Computed values

Al4 Rh5 Zr1 in P4/mmm | PBEsol | energy of formation: -1.03 eV/atom
Cr2 Hf1 N5 Zr2 in C2/m, neutral vacancy on the nitrogen sublattice (next to 2 Cr, 1 Hf and 3 Zr), 30-atom supercell, elemental reference states | HSE06 (remark: doubtful: it includes the strain energy of another functional's geometry) | defect formation energy: 2.85 eV
Mo1 Ti5 Zn4 in P4/mmm | HSE06 | density of states within about 0.4 eV of the Fermi level: 0.548 states/eV per atom
TeSe in P212121, (001) surface, 16.8 Å film | PBEsol | electron affinity: 4.18 eV
Cu5Ge in R32, neutral Ge vacancy, 24-atom cell, Cu-rich | PET-OMAD-S (machine-learned potential) | defect formation energy: 1.41 eV
barium indium oxide in P4/mmm, mercury-on-indium substitution, 1 of 8 replaced | mBJ | net spin moment of the cell: 1 μB | largest spin moment on one atom: 0.176 μB
Al2SbP in P-4m2 | PBEsol+D3(BJ) | shear modulus (Hill average): 35.76 GPa | Young's modulus (Hill average): 92.00 GPa | Poisson's ratio (Hill average): 0.286 | longitudinal speed of sound in a polycrystal: 5.757 km/s | transverse speed of sound in a polycrystal: 3.150 km/s | elastic Debye temperature: 363.5 K
perovskite Ti$_{3}$AlC | HSE06 | Poisson's ratio (Hill average): 0.219 | longitudinal speed of sound in a polycrystal: 8.797 km/s | transverse speed of sound in a polycrystal: 5.277 km/s | elastic Debye temperature: 716.9 K; vs experimental value: Poisson's ratio = 0.25 (powder)
Ga2 Rh2 Sr1 in Cmme, aluminum-on-gallium substitution (4-fold site), 1 of 12 replaced | PET-OMat-S (machine-learned potential) | substitution energy: -0.24 eV
C1 Hf2 Mg1 in R3m, (11$\bar{2}$0) face, film thickness 8.1 Å | PBEsol | work function: 3.43 eV
Ca1 Cu2 Si1 Te4 in Fmm2 | HSE06 (remark: doubtful) | hole mass (harmonic mean over directions): 0.499 m_e
CsKCd2Sb2 in P-3m1, neutral Sb-on-Cd antisite, 24-atom cell | r2SCAN | mean outward shift of the defect site's first shell of neighbours: 0.091 Å | largest shift of a host atom: 0.265 Å